Computed values

According to LAK, Fe2CoNi (Pmmm, orthorhombic) has a net spin moment of 2.00 μB/atom. At the rev-vdW-DF2 level, Sc4SeTe5 (Cm, monoclinic) shows a volume per atom of 28.2 A^3/atom. At the DFT (PBEsol) level, GaAlSb2 (P3m1) shows a volume per atom of 29.0 A^3/atom. At the DFT (PBEsol) level, MnFe2Pd2Ni7 (P4mm, tetragonal) (biaxially strained by +2% in the (001) plane) shows a volume per atom of 11.7 A^3/atom. At the r2SCAN meta-GGA level, RbCo2F6 (Imma) shows a net spin moment of 0.05 μB/atom. According to PET-MAD-S 1.6 (machine-learned potential), delta-HfH2 has a volume per atom of 8.7 A^3/atom. Experiment gives HfH2 (I4/mmm) a volume of 8.77 Å³/atom (diffraction). At the DFT (PBEsol) level, Be2NbScSi2 (P-3m1, trigonal) (at 4 gigapascals) shows a volume per atom of 13.2 A^3/atom. At the DFT (PBE) level, CoNi3Ge2Si2 (Pm, monoclinic) shows an average distance from the Co site to its 6 nearest neighbors of 2.370 angstrom.